DFT results

Q: What does HSEsol give for tetragonal VZn5Ag2 (space group I4/mmm) (on the lattice of VAu5Ag2)?
A: The calculated electronic band gap is 0.00 eV.

Task: estimate the MN12-L result for As2SSe2 (space group R-3m).
Answer: calculated electronic band gap 0.83 eV
Measurements on As2SSe2 (amorphous) find an optical gap of 1.62 eV (298 K, photon energy where absorption coefficient is about 8 cm-1, optical transmission).

Q: What does GW (G₀W₀@LDA) give for α-caesium lead chloride?
A: The calculated electronic band gap is 3.19 eV.

Task: estimate the HSE06+D3(BJ) result for trigonal Ge4SSe6Te (space group P3m1).
Answer: calculated electronic band gap 0.00 eV

Task: estimate the B3LYP result for triclinic C4H5NO4S (space group P-1) (+4.5% biaxial strain in the (001) plane).
Answer: calculated electronic band gap 5.39 eV

Q: What does DFT (r2SCAN) give for rhombohedral MgHg3SeTe3 (space group R3m) (remark: doubtful: so small a gap may close between the k-points)?
A: The calculated electronic band gap is 0.04 eV.

Q: What does DFT-PBEsol give for chalcopyrite CuBS2 (+1.12% shear strain between [110] and [001])?
A: The calculated electronic band gap is 1.61 eV.
In experiments on unstrained CuBS2 (I-42d), the band gap is 3.61 eV (powder, UV-Vis diffuse reflectance).

Task: estimate the PBE0 result for rhombohedral Sr2SnI6 (space group R-3m).
Answer: calculated electronic band gap 3.15 eV

Task: estimate the v2-sregTM result for FeCo2Rh (space group I4/mmm).
Answer: calculated electronic band gap 0.00 eV

Q: What does AM05 give for cubic Ag2CuSn (space group Fm-3m)?
A: The calculated electronic band gap is 0.00 eV.

Q: What does DFT (r2SCAN) give for BeZrIrAl (space group P42/mmc)?
A: The calculated electronic band gap is 0.00 eV.

Q: What does DFT (LDA) give for monoclinic CdMg4Se2Te3 (space group C2/m) (at 1.5 GPa)?
A: The calculated electronic band gap is 0.17 eV.